Simulation summary

r²SCAN gives SnPd<sub>2</sub>Cu in Fm-3m a ΔH<sub>f</sub> of -0.39 eV atom⁻¹.

r²SCAN+rVV10 gives Co2Al2SiGe in Imma a total magnetic moment per atom of 0.17 μ_B/atom.

LDA predicts that YAuSn in P63mc has an average volume per atom of 22.1 Å³/atom. As measured, it has a volume of 22.87 Å³/atom (diffraction).

PBE0 predicts that SnPb<sub>2</sub>O<sub>4</sub> in P1 (biaxial ε<sub>∥</sub> = +4.5%, (001) plane) has a calculated E<sub>g</sub> (direct) of 3.440 eV.

MS-B86bl predicts that InGa<sub>2</sub>BSb<sub>4</sub> in Pm (biaxial ε<sub>∥</sub> = +1%, (001) plane) (remark: doubtful: the average over energy may be far from the value at the Fermi level itself, and can even change the other way) has a DOS near E<sub>F</sub> (about ±0.2 eV) of 0.053 states/eV per atom.

MACE-MPA-0 (machine-learned potential) predicts that InGaS2Se in Cm (+0.75% biaxial strain in the (001) plane) (remark: without LO-TO splitting) has a highest-frequency Γ mode without LO–TO splitting of 307 cm^-1.

BEEF-vdW predicts that CdSiTeO<sub>6</sub> in P312 has an electron effective mass of 0.31 m_e.

r²SCAN gives In<sub>4</sub>AlP<sub>4</sub>Sb in Imm2 a calculated E<sub>g</sub> (direct) of 0.696 eV.

rVV10 predicts that SnPtMo2S8 in P-6m2 has a DOS near E<sub>F</sub> (about ±0.4 eV) of 0.306 states/eV per atom.

r²SCAN+SOC gives CsPbBr<sub>2</sub>Cl in Cmc2<sub>1</sub> a ΔH<sub>f</sub> of -1.60 eV atom⁻¹.

PBEsol gives BiInS<sub>3</sub> in P2<sub>1</sub>/m (biaxial ε<sub>∥</sub> = -0.8%, (010) plane) a softest optical mode frequency at q = 0 (negative if unstable) of 39.43 cm^-1, a mean clamped-ion dielectric constant of 10.36 and a directionally averaged long-wavelength refractive index of 3.218.

PBEsol predicts that W<sub>2</sub>MoSi in P4<sub>2</sub>/mmc (same cell size and shape as V<sub>2</sub>MoSi) has a bulk resistivity at room temperature of 9.4 μΩ cm.

r²SCAN gives NaPtPO<sub>4</sub> in I4/mcm a static relative permittivity of 6.8.

PBEsol predicts that SrCaNI in P6<sub>3</sub>mc has a compression modulus of 51 GPa.

r²SCAN gives TiZrIn in I4mm a DOS near E<sub>F</sub> (about ±0.2 eV) of 0.614 states/eV per atom, a ⟨v<sub>F</sub>⟩ of 3.499 10⁵ m/s, a direction-averaged ω<sub>p</sub> of 3.409 eV, an intraband plasma frequency ω<sub>p</sub> (E ∥ ab) of 4.048 eV, a Drude plasma frequency for light polarized along c of 1.446 eV and an orientationally averaged ρλ figure of merit of 17.23 10⁻¹⁶ Ω m².

BEEF-vdW predicts that Ag3Si in Cmmm has a compression modulus of 80 GPa.

HSE06 predicts that Zn2Si2P3Sb in C2 (on the lattice of Cd2Si2P3Sb) has a calculated band gap E<sub>g</sub> of 1.43 eV.

PET-MAD-S 1.6 (machine-learned potential) gives ZrWN in Imma (remark: without LO-TO splitting) a highest-frequency Γ mode without LO–TO splitting of 568 cm^-1.

vdW-DF2 predicts that TiZrSnS<sub>6</sub> in Cm has an average volume per atom of 24.3 Å³/atom.

vdW-DF-cx gives TiRh<sub>2</sub>Al<sub>3</sub> in P4/mmm an average volume per atom of 14.2 Å³/atom.

LDA gives YSH in P6<sub>3</sub>/mmc a calculated band gap E<sub>g</sub> of 1.75 eV.

PBEsol gives FeGa<sub>2</sub> in Pmmm a ρ<sub>calc</sub> of 7.316 g/cm³, a nearest-neighbor distance averaged over all atoms of 2.439 Å, a cell parameter a of 2.599 Å, a b-axis lattice constant of 4.122 Å, a c-axis lattice parameter of 4.139 Å and an average of the 15 shortest interatomic distances from the Ga site of 3.079 Å.

PBEsol gives VPt<sub>2</sub>Al in Fm-3m a total magnetic moment per atom of 0.44 μ_B/atom.

r²SCAN-L gives Ti<sub>3</sub>GaC in Cmcm (-2.4% axial strain along [001] at fixed cross-section) a DOS near E<sub>F</sub> (about ±0.2 eV) of 0.654 states/eV per atom.

PBEsol gives Cd<sub>2</sub>Ge<sub>2</sub>PSbAs<sub>2</sub> in C2 an average volume per atom of 25.6 Å³/atom.

PBEsol predicts that Mg<sub>2</sub>CdTeSe<sub>2</sub> in Cc has a transverse sound velocity v<sub>t</sub> of the polycrystalline aggregate of 1.808 km s⁻¹ and a Debye temperature from elastic constants of 197.3 K.

HSE06 gives Zr<sub>2</sub>MoPd in P4/mmm a DOS near E<sub>F</sub> (about ±0.2 eV) of 0.532 states/eV per atom and a ⟨v<sub>F</sub>⟩ of 3.988 10⁵ m/s.

LDA gives HfMn<sub>2</sub>Pt<sub>9</sub> in P-3m1 (remark: doubtful: it includes the strain energy of another functional's geometry) a ΔH<sub>f</sub> of -0.50 eV atom⁻¹.

HSE06 gives In2O3 in Pbcn a calculated band gap E<sub>g</sub> of 2.50 eV. In the lab, In2O3 (Ia-3) shows a band gap of 2.7 eV.

PBEsol predicts that kesterite-type Cu<sub>2</sub>ZnSnS<sub>4</sub> (biaxial ε<sub>∥</sub> = +2.4%, (001) plane) (remark: doubtful: the gap is so narrow that the bands may be crossed or inverted) has a calculated E<sub>g</sub> (direct) of 0.019 eV.

r²SCAN gives Ag<sub>2</sub>AuIn in P4/mmm (remark: without LO-TO splitting) a highest-frequency Γ mode without LO–TO splitting of 145 cm^-1.

rVV10 predicts that ZrTi<sub>2</sub>Se<sub>6</sub> in P-3m1 has a softest optical mode frequency at q = 0 (negative if unstable) of 23.62 cm^-1.